DFT results

At the r2SCAN level, HfW2VC4 [P4/mmm] shows a formation energy per atom of -0.31 eV per atom.
At the PET-OMat-S (machine-learned potential) level, HgZn4Te5 [R3m] shows a K0 of 40 GPa.
At the PET-OMAD-S (machine-learned potential) level, CaF2 [Fm-3m] (started as Immm) shows a V/N of 13.3 Å3/atom. Experiment gives it a volume of 13.59 Å³/atom (diffraction).
At the PBEsol level, AgNbMoAl [P4mm] shows a D(E) averaged from about 0.2 eV below to about 0.2 eV above EF of 0.810 states/eV per atom, an average electron speed at the Fermi level of 3.172 10⁵ m/s, a VRH shear modulus G of 54.15 GPa, an aggregate Young's modulus Y (VRH) of 145.2 GPa, a stiffness matrix element C11 of 202.8 GPa and a stiffness matrix element C12 of 151.2 GPa.